DFT results

Task: estimate the PBE0 result for cubic HgTe (space group F-43m) (+2.4% [001] uniaxial strain, lateral dimensions fixed).
Answer: calculated band gap 0.00 eV
In the lab, unstrained HgTe (zincblende, F-43m) shows a band gap of 0.0 eV (298 K, zero-gap, direct).

Task: estimate the DFT-PBEsol result for MgGeN2 (space group I-42d).
Answer: calculated band gap 2.60 eV
In experiments on MgGeN2 (Pna21), the band gap is 4.28 eV (film, optical transmittance).

Task: estimate the DFT-r2SCAN result for Sc3InB2N6 (space group C2).
Answer: calculated band gap 0.93 eV

Q: What does GW (G₀W₀@PBEsol) give for CsCl-type NaI?
A: The calculated band gap is 3.99 eV.
Measurements on NaI (Fm-3m) find a band gap of 5.86 eV.

Task: estimate the DFT (LDA) result for CsPtGe3 (space group I4mm).
Answer: calculated band gap 0.00 eV

Task: estimate the GLLB-SC result for Al4P2AsSb (space group Pmm2) (at 6 GPa).
Answer: calculated band gap 0.88 eV

Task: estimate the DFT (LDA) result for NbW (space group Pm-3m).
Answer: calculated band gap 0.00 eV

Q: What does PBE+D4 give for InGa3Se2S2 (space group P3m1) (at 3 GPa)?
A: The calculated band gap is 1.02 eV.

Task: estimate the DFT-HSE06 result for PbZrO3 (space group Amm2).
Answer: calculated band gap 3.71 eV

Task: estimate the LAK result for Mn2GaAlSn2 (space group P4mm) (opposite spins on successive (001) layers).
Answer: calculated band gap 0.00 eV

Q: What does DFT-PBEsol give for TiO2 (space group Pnma) (+0.75% shear deformation between [100] and [010])?
A: The calculated band gap is 3.09 eV.
In experiments on unstrained TiO2 (phase not stated), the band gap is 3.2 eV (bulk).

Task: estimate the DFT-r2SCAN result for MgCd2NiO4 (space group P3m1).
Answer: calculated band gap 0.00 eV

Q: What does DFT-r2SCAN give for CuInW2O8 (space group P2)?
A: The calculated band gap is 0.72 eV.

Q: What does PBE0@PBE give for MgZnS10 (space group C2/m) (on the lattice of MgCdS10)?
A: The calculated band gap is 2.19 eV.

Task: estimate the AM05 result for TaMo2 (space group I4/mmm) (same cell size and shape as WMo2).
Answer: calculated band gap 0.00 eV

Task: estimate the vdW-DF-cx result for Pb2SbNbTe6 (space group P-3m1) (same cell size and shape as Ba2SbNbTe6).
Answer: calculated band gap 0.00 eV

Q: What does optB86b-vdW give for Al8C4S3O (space group R3m) ((0001)-plane biaxial strain: +1.5%)?
A: The calculated band gap is 0.40 eV.

Task: estimate the AM05 result for YSc2InN4 (space group P2/m).
Answer: calculated band gap 0.69 eV

Q: What does GFN1-xTB (tight binding) give for B3P2As (space group I-4m2)?
A: The calculated band gap is 1.75 eV.

Task: estimate the DFT-r2SCAN result for HfZrTiTe6 (space group P3m1) (+1.5% biaxial strain in the (0001) plane).
Answer: calculated band gap 0.00 eV

Task: estimate the RPBE result for TiW2NbO8 (space group Pmmm).
Answer: calculated band gap 0.00 eV

Q: What does WC give for MnCoAgSn (space group F-43m)?
A: The calculated band gap is 0.00 eV.

Task: estimate the GFN1-xTB (tight binding) result for 8H-SiC (-4.5% strain applied along the [0001] axis).
Answer: calculated band gap 1.95 eV
Experimentally, unstrained SiC (8H, P63mc) has a band gap of 2.86 eV (indirect, exciton gap).

Task: estimate the optB88-vdW result for infinite-layer SrFeO2 (opposite spins on successive (110) layers).
Answer: calculated band gap 0.00 eV